Calculated properties

ordered Cd0.75Hg0.25Te (space group R3m, no. 160) was studied in PET-OMat-S (machine-learned potential) (remark: without LO-TO splitting), where its top zone-centre optical mode equals 145 cm^-1.

Al3Tl2P3S3 (space group Pm, no. 6) was studied in PET-OMAD-S+D3(BJ) (machine-learned potential) (remark: without LO-TO splitting), where its top zone-centre optical mode equals 498 cm^-1.

LiMgZrAu (space group F-43m, no. 216) was studied in PET-MAD-S 1.6 (machine-learned potential) (remark: without LO-TO splitting), where its top zone-centre optical mode equals 348 cm^-1.

ordered MgS0.6Se0.2Te0.2 (space group Imm2, no. 44) (+2.25% [100]/[010] shear strain) was studied in r2SCAN (remark: without LO-TO splitting), where its top zone-centre optical mode equals 381 cm^-1.

Ga4Al2BAs7 (space group R3m, no. 160) was studied in PET-OMAD-S (machine-learned potential) (remark: without LO-TO splitting), where its top zone-centre optical mode equals 620 cm^-1.

Within r2SCAN, AgInGeSe4 (space group I-4, no. 82) (+1.5% axial strain along [001] at fixed cross-section) (remark: without LO-TO splitting) is found to have a top zone-centre optical mode of 270 cm^-1.

YLaAl2O6 (space group R-3) was studied in PBEsol (remark: without LO-TO splitting), where its top zone-centre optical mode equals 643 cm^-1.

Ti3SeS5 (space group R3, no. 146) was studied in rVV10 (remark: without LO-TO splitting), where its top zone-centre optical mode equals 342 cm^-1.

Hg2TiSe2S2 (space group Fmm2) was studied in PET-OMat-S (machine-learned potential) (remark: without LO-TO splitting), where its top zone-centre optical mode equals 391 cm^-1.

Within HSE06, ordered SrPb2Te2.5S0.5 (space group C2/m, no. 12) (in the Sr2Sn4Te5S lattice) (remark: without LO-TO splitting) is found to have a top zone-centre optical mode of 210 cm^-1.

LaTaGe (space group P4/nmm) was studied in PET-OMat-S (machine-learned potential) (remark: without LO-TO splitting), where its top zone-centre optical mode equals 199 cm^-1.

ordered Mg0.8Zn0.2O (space group I4/m, no. 87) ((100)-plane biaxial strain: +1.5%) was studied in PBEsol (remark: without LO-TO splitting), where its top zone-centre optical mode equals 522 cm^-1.

Within PBEsol, ordered Ga0.25Al0.75As0.5P0.25Sb0.25 (space group Pm, no. 6) (remark: without LO-TO splitting) is found to have a top zone-centre optical mode of 404 cm^-1.

GaAl3As3Sb (space group Cm) (-1.5% biaxial strain in the (100) plane, other dimensions held) was studied in SevenNet-l3i5 (machine-learned potential) (remark: without LO-TO splitting), where its top zone-centre optical mode equals 343 cm^-1.

YInS2 (space group P63/mmc) was studied in MACE-MPA-0 (machine-learned potential) (remark: without LO-TO splitting), where its top zone-centre optical mode equals 286 cm^-1.

Cu2O (space group Pn-3m) (+2.25% uniaxial strain along [111]) was studied in r2SCAN (remark: without LO-TO splitting), where its top zone-centre optical mode equals 651 cm^-1. In the lab, unstrained Cu2O (cuprite, Pn-3m) shows a highest zone-centre phonon of 605 cm⁻¹ (single crystal, infrared reflectance with Kramers-Kronig transformation).